When Pt3PdGeSi3 [Pm] (-3% biaxial strain in the (010) plane) is calculated with DFT (PBE), the lattice parameter a is 5.528 Å, the cell length b is 3.751 Å, the lattice parameter c is 5.902 Å, the density is 11.51 g/cm3, the mean NN distance is 2.436 Å and the minimum distance from Ge to its nearest neighbors is 2.498 Å. We ran DFT (PBE) on V3PtB3 [Cmcm] and found that its lattice parameter a is 3.162 Å, its cell length b is 8.264 Å and its lattice parameter c is 11.01 Å. When ordered Cd₀.₄Zn₀.₆S₀.₆Se₀.₄ [R3m] (-0.8% biaxial strain in the (0001) plane) is calculated with DFT-LDA, the lattice parameter a is 3.918 Å, the lattice parameter c is 49.12 Å, the density is 5.149 g/cm3, the mean NN distance is 2.391 Å, the minimum distance from Zn to its nearest neighbors is 2.281 Å and the largest Zn–ligand distance in the first coordination shell is 2.415 Å. When InBNSb [Cm] is calculated with PBE+D3(BJ), the lattice parameter a is 4.433 Å, the cell length b is 5.801 Å, the lattice parameter c is 5.997 Å, the density is 5.974 g/cm3, the mean NN distance is 1.791 Å and the interaxial angle β in the conventional cell is 109.6 degrees. When ordered Sn₀.₅Ge₀.₅Se [Pmc2₁] (-1% uniaxial strain along [100]) is calculated with rev-vdW-DF2, the lattice parameter a is 3.990 Å, the cell length b is 4.489 Å, the lattice parameter c is 11.29 Å, the density is 5.735 g/cm3, the mean NN distance is 2.634 Å and the minimum distance from Sn to its nearest neighbors is 2.793 Å. We ran DFT (PBE) on ordered In₀.₇₅Ga₀.₂₅N [Pm] (+0.75% biaxial strain in the (001) plane) and found that its lattice parameter a is 5.701 Å, its cell length b is 3.510 Å, its lattice parameter c is 6.029 Å, its density is 6.473 g/cm3, its mean NN distance is 2.081 Å and its minimum distance from N to its nearest neighbors is 1.981 Å. We ran DFT (PBEsol) on Ti₄AlN₃ [P6₃/mmc] (+2% biaxial strain in the (0001) plane) and found that its lattice parameter a is 3.024 Å, its lattice parameter c is 22.98 Å, its density is 4.754 g/cm3, its mean NN distance is 2.181 Å, its minimum distance from Al to its nearest neighbors is 2.822 Å and its largest Al–ligand distance in the first coordination shell is 3.024 Å. As measured, unstrained Ti4AlN3 (413 MAX phase, P63/mmc) has a = 2.988, c = 23.372 Å and a density of 4.7 g/cm³. We ran DFT (PBE) on hexagonal CdTe (+3% biaxial strain in the (0001) plane) and found that its lattice parameter a is 4.816 Å, its lattice parameter c is 7.505 Å, its density is 5.288 g/cm3, its mean NN distance is 2.879 Å, its minimum distance from Cd to its nearest neighbors is 2.879 Å and its largest Cd–ligand distance in the first coordination shell is 2.914 Å. In experiments on unstrained CdTe (hexagonal, P63mc), a = 4.57, c = 7.47 Å. In experiments on unstrained CdTe (wurtzite, P63mc), the density is 5.9 g/cm³ (300 K). We ran DFT (PBE) on Nb2WMo2 [I4/mmm] and found that its lattice parameter a is 3.208 Å, its lattice parameter c is 16.20 Å, its density is 11.19 g/cm3, its mean NN distance is 2.769 Å, its minimum distance from Nb to its nearest neighbors is 2.782 Å and its largest Nb–ligand distance in the first coordination shell is 3.340 Å. We ran DFT (PBE) on Mn₂GaAl₂Ge [P4mm] and found that its lattice parameter a is 3.860 Å, its lattice parameter c is 6.028 Å, its density is 5.662 g/cm3 and its mean NN distance is 2.556 Å. We ran DFT (PBEsol) on InAlSb2 [P-4m2] and found that its lattice parameter a is 4.487 Å, its lattice parameter c is 6.323 Å, its density is 5.026 g/cm3 and its mean NN distance is 2.716 Å. We ran DFT (PBE) on CdMn₃Te₄ [P3̄m1] (at 3 GPa) and found that its lattice parameter a is 4.085 Å, its lattice parameter c is 13.05 Å, its density is 6.936 g/cm3, its mean NN distance is 2.847 Å, its minimum distance from Te to its nearest neighbors is 2.819 Å and its largest Te–ligand distance in the first coordination shell is 2.995 Å. We ran DFT (PBE) on LaNi₂P₂ [I4/mmm] and found that its lattice parameter a is 4.009 Å, its lattice parameter c is 9.651 Å, its density is 6.812 g/cm3 and its mean NN distance is 2.470 Å. Measurements on it find a = 4.007, c = 9.632 Å (295 K, X-ray diffraction). We ran DFT (PBE) on WVO₄ [P2₁/c] and found that its lattice parameter a is 5.569 Å, its cell length b is 4.732 Å, its lattice parameter c is 5.610 Å, its density is 7.503 g/cm3, its mean NN distance is 1.968 Å and its interaxial angle β in the conventional cell is 116.5 degrees. We ran r2SCAN meta-GGA on AuAg₃In [R3m] (-1.5% biaxial strain in the (0001) plane) and found that its lattice parameter a is 2.977 Å, its lattice parameter c is 35.97 Å, its density is 11.47 g/cm3, its mean NN distance is 2.906 Å, its minimum distance from Ag to its nearest neighbors is 2.878 Å and its largest Ag–ligand distance in the first coordination shell is 3.047 Å. When ordered In₀.₆Ga₀.₄P₀.₄As₀.₆ [R3m] (at 3 GPa) is calculated with r2SCAN meta-GGA, the lattice parameter a is 4.074 Å, the lattice parameter c is 50.25 Å, the density is 5.316 g/cm3, the mean NN distance is 2.454 Å, the minimum distance from As to its nearest neighbors is 2.473 Å and the largest As–ligand distance in the first coordination shell is 2.601 Å. We ran DFT (PBE) on Cs₂SrGeI₆ [P4/mmm] (at 1.5 GPa) and found that its lattice parameter a is 6.104 Å, its lattice parameter c is 12.15 Å, its density is 4.354 g/cm3 and its mean NN distance is 3.236 Å. When CsRbSnI₆ [F4̄3m] (+1.5% biaxial strain in the (111) plane) is calculated with DFT (PBEsol), the lattice parameter a is 11.59 Å, the density is 4.692 g/cm3, the mean NN distance is 3.134 Å, the minimum distance from Sn to its nearest neighbors is 2.872 Å, the largest Sn–ligand distance in the first coordination shell is 2.872 Å and the out-of-plane strain normal to (111) is -0.874 %. We ran r2SCAN meta-GGA on ordered GeSe₀.₄Te₀.₆ [R3̄m] (at 0.5 GPa) and found that its lattice parameter a is 4.116 Å, its lattice parameter c is 50.21 Å, its density is 6.113 g/cm3, its mean NN distance is 2.895 Å, its minimum distance from Se to its nearest neighbors is 2.834 Å and its largest Se–ligand distance in the first coordination shell is 2.839 Å. We ran DFT-LDA on Ru3PtRh2 [P3m1] (-2% biaxial strain in the (0001) plane) and found that its lattice parameter a is 2.635 Å, its lattice parameter c is 13.11 Å, its density is 14.82 g/cm3, its mean NN distance is 2.602 Å, its minimum distance from Ru to its nearest neighbors is 2.565 Å and its largest Ru–ligand distance in the first coordination shell is 2.740 Å. We ran DFT (PBE) on a 2D slab of Zn₂NCl and found that its lattice parameter a is 3.473 Å, its mean NN distance is 2.069 Å and its vertical distance between the top and bottom atoms is 3.538 Å. We ran DFT (PBE) on ordered Na₀.₅Li₀.₅TaO₃ [R3] and found that its lattice parameter a is 5.398 Å, its lattice parameter c is 13.89 Å, its density is 6.931 g/cm3, its mean NN distance is 2.001 Å, its minimum distance from Na to its nearest neighbors is 2.320 Å and its largest Na–ligand distance in the first coordination shell is 2.581 Å. We ran DFT (PBE) on MgHo₂Fe₂ [P4/mbm] and found that its lattice parameter a is 7.200 Å and its lattice parameter c is 3.996 Å. We ran DFT (PBEsol) on β-Si₃N₄ (-0.8% biaxial strain in the (11-20) plane) and found that its lattice parameter a is 7.591 Å, its lattice parameter c is 2.887 Å, its density is 3.212 g/cm3, its mean NN distance is 1.730 Å, its minimum distance from N to its nearest neighbors is 1.728 Å and its largest N–ligand distance in the first coordination shell is 1.739 Å. Measurements on unstrained Si3N4 (β (hP14), P63/m) find a = 7.608, c = 2.911 Å. Measurements on unstrained Si3N4 (β, P63/m) find a density of 3.19 g/cm³ (x-ray diffraction). When TcN [P6₃/mmc] is calculated with DFT (PBE), the lattice parameter a is 2.807 Å, the lattice parameter c is 5.668 Å, the density is 9.612 g/cm3, the mean NN distance is 2.153 Å, the minimum distance from Tc to its nearest neighbors is 2.153 Å and the largest Tc–ligand distance in the first coordination shell is 2.153 Å. When TiWC [P3m1] (at 10 GPa) is calculated with DFT (PBEsol), the lattice parameter a is 2.948 Å, the lattice parameter c is 4.733 Å, the density is 11.36 g/cm3, the mean NN distance is 2.084 Å, the minimum distance from W to its nearest neighbors is 2.103 Å and the largest W–ligand distance in the first coordination shell is 2.103 Å. When LaFeSi [P4/nmm] (at 15 GPa) is calculated with DFT (PBEsol), the lattice parameter a is 3.915 Å, the lattice parameter c is 6.460 Å, the density is 7.473 g/cm3, the mean NN distance is 2.466 Å, the minimum distance from Si to its nearest neighbors is 2.242 Å and the largest Si–ligand distance in the first coordination shell is 2.242 Å. As measured, LaFeSi (Cu2Sb type, P4/nmm) at ambient pressure has a = 4.052, c = 7.179 Å. When AlBNAs [P3m1] is calculated with rVV10, the lattice parameter a is 3.063 Å, the lattice parameter c is 13.80 Å, the density is 3.753 g/cm3 and the mean NN distance is 1.957 Å. When ordered In₀.₅Ga₀.₅Se [I4/mcm] is calculated with DFT-LDA, the lattice parameter a is 7.796 Å, the lattice parameter c is 6.213 Å, the density is 6.024 g/cm3 and the mean NN distance is 2.593 Å. In the lab, it shows a = 8.051, c = 6.317 Å (X-ray diffraction). We ran DFT (PBEsol) on ordered Sc₀.₈In₀.₂N [R3̄m] and found that its lattice parameter a is 3.198 Å, its lattice parameter c is 38.85 Å, its density is 5.280 g/cm3 and its mean NN distance is 2.244 Å. We ran r2SCAN meta-GGA on LuAu2In [Fm-3m] and found that its lattice parameter a is 6.870 Å, its density is 14.01 g/cm3, its mean NN distance is 2.975 Å, its minimum distance from Au to its nearest neighbors is 2.975 Å and its largest Au–ligand distance in the first coordination shell is 2.975 Å. When LuAu2In (Fm-3m) is measured, a = 6.822 Å (Heusler type, 298 K, cubic cell doubled relative to CsCl cell). When SnPb₃SSe₂Te [Pmm2] is calculated with DFT (PBEsol), the lattice parameter a is 4.296 Å, the cell length b is 6.146 Å, the lattice parameter c is 8.600 Å, the density is 7.737 g/cm3 and the mean NN distance is 2.988 Å.